DFT results

r²SCAN predicts that ordered K0.5Li0.5MnP (space group P4/nmm) has a ΔHf of -0.73 eV atom⁻¹.
r²SCAN gives Au2CsF7 (space group Ccce) a total magnetic moment per atom of 0.00 μB/atom.
r2SCANh predicts that Zn2MgAsP (space group P3m1) has a calculated smallest direct gap of 1.86 eV, a density of 4.78 g cm⁻³ and a signed distance to the hull of all other phases (positive above) of 6 meV atom⁻¹.
GGA-PBE gives NiW3Ta (space group P4/nmm) a V/N of 15.5 Å3/atom.
r2SCAN+rVV10 gives cesium trichlorocobaltate(II) (space group P63/mmc) a V/N of 26.2 Å3/atom. In experiments on CsCoCl3 (P63/mmc), the volume is 27.09 Å³/atom (diffraction).
r2SCAN+rVV10 predicts that LaCs3Br6 (space group P21/c) has a total magnetic moment per atom of 0.00 μB/atom.
r²SCAN predicts that Ni3Mg (space group Pm-3m) has a highest magnetic moment on any atom of 0.54 μB, a volume magnetization μ0M of 0.35 T, an unsigned degree of spin polarisation at EF of 69 % and a ferromagnetic stabilization energy relative to the lowest competing magnetic order of 53 meV per magnetic atom.
r2SCAN+U gives CrVO3 (space group R-3) a density of 5.05 g cm⁻³ and a signed distance to the hull of all other phases (positive above) of 1 meV atom⁻¹.